rhombohedral BaPdAgGa (space group R3m) / DFT-LDA / mean atomic volume 23.3 Å³ per atom
orthorhombic Sc2O2Se (space group Immm) / MS-PBEl / mean atomic volume 17.1 Å³ per atom
rhombohedral ordered In0.625Al0.375P0.5Sb0.5 (space group R3m) / r²SCAN+D3(BJ)-ATM+SOC / mean atomic volume 27.8 Å³ per atom
orthorhombic Au6Sn2Bi3Sb (space group Amm2), +1.6% uniaxial strain along [001] / HSE06 hybrid DFT / mean atomic volume 24.7 Å³ per atom
YSn2 (space group Cmcm) / DFT (PBEsol) / mean atomic volume 25.2 Å³ per atom
rhombohedral CsTcF6 (space group R-3m) / r2SCAN meta-GGA (remark: doubtful: two programs disagree under PBEsol) / mean atomic volume 17.9 Å³ per atom
tetragonal ordered Zr0.5Ti3.5AuAg (space group I4mm), +1.5% biaxial strain in the (001) plane / DFT (PBEsol) / mean atomic volume 17.2 Å³ per atom
Y3Fe2Au (space group P4/mmm) / HSEsol (remark: doubtful) / mean atomic volume 22.2 Å³ per atom
Ta2W3 (space group R-3m) / MACE-MPA-0 (machine-learned potential) / mean atomic volume 16.8 Å³ per atom
hexagonal TlBi2 (space group P6/mmm) / r²SCAN+D3(BJ) / mean atomic volume 31.4 Å³ per atom
Zr2TiWSi4 (space group Pm) / r2SCAN meta-GGA / mean atomic volume 15.9 Å³ per atom
Co3NiAl2 (space group Cm), -0.8% biaxial strain in the (100) plane / MACE-MPA-0 (machine-learned potential) / mean atomic volume 11.6 Å³ per atom
orthorhombic ordered Mg0.2Zn0.8O (space group Immm), +2% biaxial strain in the (001) plane / MACE-MPA-0+D3(BJ) (machine-learned potential) / mean atomic volume 10.1 Å³ per atom
triclinic Co3P2O8 (space group P-1) / HSE06 hybrid DFT (remark: doubtful: the cell isn't fully relaxed) / mean atomic volume 11.4 Å³ per atom [experimental value: Co3P2O8 (P21/c): volume = 11.17 Å³/atom (diffraction)]
hexagonal Zr4NiGaN2 (space group P-6m2) / PET-OMat-S (machine-learned potential) / mean atomic volume 15.6 Å³ per atom
trigonal IrAg2CuAl4 (space group P3m1), +1% biaxial strain in the (0001) plane / BEEF-vdW / mean atomic volume 16.5 Å³ per atom
triclinic Cs2H2SSe (space group P-1), P-1 order with 0% unlike pairs / PET-OMAD-S (machine-learned potential) (remark: doubtful: a label or description may not fit the structure that was computed) / mean atomic volume 30.8 Å³ per atom
tetragonal MnPd (space group P4/mmm), at 6 GPa / rVV10 (remark: not the ground state) / mean atomic volume 14.7 Å³ per atom [experimental value: MnPd (P4/mmm) at ambient pressure: volume = 14.84 Å³/atom (diffraction)]
tetragonal ScPt6Bi (space group P4/mmm) / BEEF-vdW / mean atomic volume 17.4 Å³ per atom
Fe3SiO (space group Cmcm) / r2SCAN meta-GGA / mean atomic volume 11.1 Å³ per atom
orthorhombic ScZr2Au3Al3 (space group Amm2) / DFT (PBEsol) / mean atomic volume 18.2 Å³ per atom
tetragonal Fe2RhCo2NiGa2 (space group P-4m2) / HISS / mean atomic volume 12.4 Å³ per atom
MgV2P2O10 (space group C2/m), -1% uniaxial strain along [010] / PET-OMat-S (machine-learned potential) / mean atomic volume 12.1 Å³ per atom
MnP-type ZrTe / r2SCAN meta-GGA / mean atomic volume 24.8 Å³ per atom [experimental value: volume = 24.20 Å³/atom (293 K, diffraction)]
trigonal NiTi (space group P31m) / EAM (force field) (remark: doubtful) / mean atomic volume 14.2 Å³ per atom [experimental value: NiTi (P21/m): volume = 13.64 Å³/atom (diffraction)]
cubic Ir5NiSe8 (space group F-43m) / DFT (PBEsol) / mean atomic volume 19.0 Å³ per atom
cubic perovskite BaNbO3 (space group Pm-3m), -2% biaxial strain in the (110) plane / rMS-RPBEl / mean atomic volume 13.7 Å³ per atom [experimental value: unstrained BaNbO3 (Pm-3m): volume = 13.18 Å³/atom (diffraction)]
rhombohedral Ge3Sc2Se2Te4 (space group R3m) / r²SCAN+rVV10 / mean atomic volume 26.9 Å³ per atom
rhombohedral ordered GeS0.25Te0.75 (space group R3m), +1% biaxial strain in the (0001) plane / HSE06 hybrid DFT / mean atomic volume 26.5 Å³ per atom
monoclinic Ge2Te5 (space group C2/m) / WC (remark: doubtful: it relaxed to a cell whose proportions differ from the given one's by over 8%) / mean atomic volume 29.7 Å³ per atom
trigonal Pb3Nb2SnO9 (space group P-3m1) / r²SCAN+rVV10 / mean atomic volume 13.4 Å³ per atom
monoclinic ordered Ge0.75Si0.25 (space group C2/m), +0.5% uniaxial strain along [100] / MACE-MPA-0 (machine-learned potential) / mean atomic volume 22.6 Å³ per atom